Calculated properties

Crystal & Space group & System & Theory & Remark & Volume [Å³/atom] & experimental value \\
\hline
inverse perovskite Ba3PbO & Pm-3m & - & DFT-r2SCAN & - & 33.0 & volume = 32.54 Å³/atom (diffraction) \\
SnPbGeSi3N8 & Pm & under biaxial strain of +1% in the (001) plane & PET-MAD-S 1.6 (machine-learned potential) & - & 12.8 & - \\
GaAlNSb & R3m & - & DFT (LDA) & - & 17.7 & - \\
Fe2CoMn & R3m & under biaxial strain of -1.5% in the (0001) plane & DFT-PBE & doubtful & 10.5 & - \\
LuTiSeO6 & P312 & at 4 GPa & SevenNet-l3i5 (machine-learned potential) & - & 11.6 & - \\
TiSi2O6 & C222 & under biaxial strain of -2.25% in the (100) plane & optB88-vdW & - & 15.4 & - \\
BaSc2TiO6 & Imm2 & - & rigid-ion Morse (force field) & - & 12.9 & - \\
MnPtSn & P42/mmc & - & MACE-MPA-0 (machine-learned potential) & - & 20.6 & MnPtSn (F-43m): volume = 20.48 Å³/atom (diffraction) \\
HfWSi4 & C2/m & - & PET-MAD-S 1.6 (machine-learned potential) & - & 14.7 & - \\
Sr2LaTaAs4 & C2/m & - & optB86b-vdW & - & 26.1 & - \\
Dy2CrC2 & P42/mnm & - & DFT-PBE & - & 15.1 & - \\
ordered Al0.5Ga0.5N & P4/mmm & -0.5% [110] uniaxial strain & PBE+D3(BJ) & - & 8.9 & - \\